Computed values

## α-rubidium telluride (010) surface, 11.0 Å film
HSE12s+SOC results
ionization potential (IP): 3.45 eV
experimental value: Rb2Te (phase not stated): ionisation energy 3.7 eV (photoemission threshold)

## Cd3 Mg2 S4 Se1 (100) surface (Imm2, No. 44), 8.2 Å film
r2SCAN+rVV10 results
electron affinity χ: 3.86 eV

## C1 Cr1 N5 Nb5 (Pm, No. 6), tantalum substitutional on niobium (site 2 of 5), 1 in 10
PBEsol+DMFT results
remark: not the ground state
maximum dynamically screened moment of a d shell in the paramagnetic state: 2.937 Bohr magnetons
instantaneous d-shell moment (maximum over sites): 3.197 Bohr magnetons

## CsV2S2O (P4/mmm), Fe substituting for V, 1 in 8
r2SCAN+rVV10 results
remark: doubtful: it includes the strain energy of another functional's geometry
substitution energy: 2.01 eV

## Ir4 Si1 Zn3 (I4/mmm, No. 139), copper substitutional on zinc (14-fold site), 1 in 12
SOGGA results
N(E) within ~0.4 eV of E_F: 0.404 states/eV per atom

## La2 Rh2 Zn1 (C2/c, No. 15)
PBEsol results
N(E) within ~0.2 eV of E_F: 0.578 states/eV per atom
Hill shear modulus: 26.42 GPa
E_Hill: 72.33 GPa
ν_VRH: 0.369
polycrystalline P-wave velocity: 3.843 km s⁻¹
transverse wave speed c_T in a polycrystalline solid: 1.753 km s⁻¹

## Be1 S3 Se3 Zn5 (Cm, No. 8), arsenic substitutional on sulfur (site 2 of 3), 1 in 9
HSE06 results
calculated widest gap in the density of states around E_F: 1.868 eV
calculated HOMO-LUMO gap: 0.633 eV
net spin magnetisation per cell: 1 Bohr magnetons
largest local magnetic moment (spin contribution): 0.281 Bohr magnetons

## C1 Ga1 N1 Sc3 (P-3m1, No. 164)
mBEEF results
N(E) within ~0.4 eV of E_F: 0.523 states/eV per atom

## Ba3 F3 N1 (P21/m, No. 11)
PBEsol results
transverse wave speed c_T in a polycrystalline solid: 2.003 km s⁻¹
Debye characteristic temperature from elastic data: 237.3 K

## Ag1 B1 Se2 (110) surface (I-42d, No. 122), 6.0 Å film
r2SCAN+D3(BJ)-ATM results
surface energy per unit area: 0.35 J/m2

## CuCo2Ge2 (P2/c), Al substituting for Co (11-fold site), 1 in 12
MACE-MPA-0 (machine-learned potential) results
substitution energy: 0.27 eV

## In1 N3 Sc2 (010) surface (Pmmn, No. 59), 9.1 Å film
LDA results
ionization potential (IP): 4.31 eV

## SnSe (tin monoselenide) (P21/m, No. 11)
rev-vdW-DF2 results
average volume per atom: 26.7 Å³ per atom
experimental value: SnSe (Fm-3m): volume 27.27 Å³/atom (diffraction)

## Ag1 In1 Pt1 Sc1 (F-43m, No. 216)
PBEsol results
N(E) within ~0.2 eV of E_F: 0.515 states/eV per atom
average electron speed at the Fermi level: 5.704 10⁵ m/s
Hill shear modulus: 35.06 GPa
E_Hill: 96.55 GPa
c11: 147.0 GPa
c12: 122.8 GPa

## Hf1 In2 (001) surface (I41/amd, No. 141), 6.7 Å film
WC results
N(E) within ~0.2 eV of E_F: 0.559 states/eV per atom

## MnSi2 (I4/mmm), (001) surface, 3.7 Å film
LDA (VWN) results
N(E) within ~0.2 eV of E_F: 1.060 states/eV per atom
spin polarization ratio near the Fermi energy: -5.54 %
largest local magnetic moment (spin contribution): 2.145 Bohr magnetons

## Al2 Ba1 Ge2 (101) surface (I4/mmm, No. 139), 4.0 Å film
PBEsol results
average nearest-neighbour interatomic distance: 2.699 Å
distance between the top and bottom atomic planes of the slab: 2.841 Å
minimum nearest-neighbour distance: 2.553 Å

## Zn3SSeTe (Imm2), (100) surface, 8.1 Å film
HSEsol results
electron affinity χ: 3.49 eV

## C15b MgYNi4, neutral nickel-on-yttrium antisite defect, 24-atom cell
LDA results
N(E) within ~0.4 eV of E_F: 1.050 states/eV per atom

## Ga2 P1 Sb1 (Cm, No. 8)
r2SCAN+D3(BJ) results
average volume per atom: 23.8 Å³ per atom

## Cu1 Ga2 Te4 (I-42m, No. 121)
PET-OMAD-S (machine-learned potential) results
ΔE_f: -0.21 eV/atom

## Bi1 Sc7 Se2 Te2 (P1, No. 1), far pair
HSE06 results
remark: doubtful: it includes the strain energy of another functional's geometry
energy change ΔE on forming the pair from isolated defects: -2.313 eV

## zinc-blende AlAs (F-43m), neutral Al-on-As antisite, 32-atom cell, Al-rich
SevenNet-l3i5 (machine-learned potential) results
formation enthalpy: 1.84 eV

## C1 Cr2 La1 Si2 (P4/mmm, No. 123), antimony substitutional on chromium, 1 in 8
PBEsol results
c lattice constant: 5.393 Å
⟨d_NN⟩ (dopant site, 2-fold coordination): 2.230 Å
per-atom volume change ΔV/V_0: 4.338 %

## NiAs-type SnCu, antimony substitutional on tin, 1 in 16
MACE-MPA-0 (machine-learned potential) results
substitution energy: -0.02 eV

## C1 N1 Nb2 (P63/mmc, No. 194)
PBEsol results
average volume per atom: 11.0 Å³ per atom

## Tl3AsSe3 (thallium arsenic selenide) (R3m, No. 160), (11-20) surface, 14.7 Å film
PBEsol results
electron affinity χ: 3.76 eV

## Bi2 Ga1 Sb1 Te6 (Pm, No. 6), nanosheet, 1 layer
r2SCAN+rVV10 results
calculated E_g^dir: 0.732 eV

## Au1 Mg2 Y1 (110) surface (Cmcm, No. 63), 12.1 Å film
PBEsol results
calculated band gap E_g: 0.00 eV

## Al5 Co1 Cu2 Rh2 (Amm2, No. 38)
r2SCAN results
total magnetic moment per atom: 0.09 μB per atom

## Cd3 Mg1 Pt6 Si2 (R3m, No. 160)
r2SCAN results
formation energy referenced to the R-3m phases of Mg2Pt3Si and Cd2Pt3Si: -3.125 meV atom⁻¹

## Pt1 Rh1 W1 (I4mm, No. 107)
PBEsol results
remark: without LO-TO splitting
highest Γ-point phonon frequency: 229 cm⁻¹